Computed values

formula & symmetry & method & result & experimental value \\
\hline
Pb$_{2}$SSnTe$_{2}$ & Cm, #8 & r²SCAN & average distance from S to its 6 nearest neighbors 3.111 Å & - \\
cadmium thioindate (CdIn$_{2}$S$_{4}$) & Ama2, #40 & PBE0 & calculated energy gap 2.77 eV & CdIn2S4 (thiospinel, Fd-3m): band gap = 2.3 eV (powder, UV-vis/NIR diffuse reflectance) \\